## ordered ZnTe$_{0.25}$S$_{0.25}$Se$_{0.5}$ in P3m1, #156, SL with (m, n) = (2, 2)
r2SCAN+D3(BJ) results
calculated band gap: 0.91 eV

## CuI, sheet
PBE+D3(BJ) results
unit-cell parameter a: 4.083 Å
average nearest-neighbour interatomic distance: 2.592 Å
z$_{max}$ − z$_{min}$ of the atomic positions: 3.856 Å

## CsSnP in P6$_3$mc, #186
r2SCAN results
hole effective mass m$_h$* harmonically averaged over directions: 0.488 m_0

## BSb, sheet, bilayer, 180° twist, Sb on top of Sb
rev-vdW-DF2 results
remark: doubtful
vacuum work function: 4.46 eV

## TaNbC in P3m1, #156
SCAN results
formation energy: -0.61 eV per atom

## TiSiN$_2$O in Cc, #9
WC results
V/N: 14.1 Å^3/atom

## GaSe, sheet
rev-vdW-DF2 results
electron affinity: 4.16 eV

## NaCl-type AlP
PBE results
V/N: 16.3 Å^3/atom

## GeSb$_2$S$_4$, sheet, bilayer, parallel stacking, S above subsurface S
LDA results
remark: doubtful
vacuum work function: 6.00 eV

## BiSbSe$_2$Te, sheet
r2SCAN+D3(BJ) results
electron affinity: 4.58 eV

## FePtPdNi in Pmmm
EAM (force field) results
incompressibility: 194 GPa

## LiAsSe$_2$ in Cm, #8
MS2 results
calculated band gap: 0.48 eV
measured: LiAsSe2 (Cc): band gap = 1.06 eV (powder)

## FeCoPt$_3$PdNi$_2$ in Pmm2, #25, SL with (m, n) = (2, 2)
PBE results
net spin moment: 0.99 Bohr magnetons per atom

## Y$_2$Ir$_2$MgAl in Pmma, #51, SL with (m, n) = (1, 1)
r2SCAN+rVV10 results
near-Fermi-level density of states (DOS, window half-width ≈ 0.4 eV): 0.559 states/eV per atom

## ScGe$_2$SbS$_5$, sheet, 180°-twisted bilayer with S directly above non-interfacial S
r2SCAN+rVV10 results
bilayer binding energy: 0.282 J/m^2

## WTe2, sheet, two layers, turned 180°, Te over W
rev-vdW-DF2 results
ionization energy: 4.86 eV

## Sr2SeSO6 in P-1, 2 + 2 superlattice
PBEsol results
V/N: 14.5 Å^3/atom

## CdMg3Se4 in Cm
WC results
calculated band gap: 1.95 eV

## monteponite (CdO)
r2SCAN results
V/N: 13.2 Å^3/atom
measured: volume = 12.95 Å³/atom (diffraction)

## WSe$_2$, sheet, double layer, 180° relative rotation, Se facing a hollow of the other layer
HSE06 results
ionization energy: 5.48 eV

## AgAuNi2Pd2Sn2 in P3m1, 1 + 1 superlattice
LDA results
calculated band gap: 0.00 eV

## ZrScRu6C2 in P4/mmm, 1 + 1 superlattice
PBE results
density: 9.354 g/cm3
average nearest-neighbour interatomic distance: 2.206 Å
unit-cell parameter a: 4.082 Å
c-axis length: 8.168 Å
avg. distance from Zr to its 12 NNs: 2.877 Å
avg. distance from Sc to its 12 NNs: 2.897 Å

## PbBi$_2$Te$_4$, sheet, bilayer, 0° twist, Te atop Te
rev-vdW-DF2 results
ionization energy: 5.43 eV

## Sb$_2$Se$_3$, sheet, 180°-twisted bilayer with Se directly above non-interfacial Se
r2SCAN+D3(BJ) results
ionization energy: 5.23 eV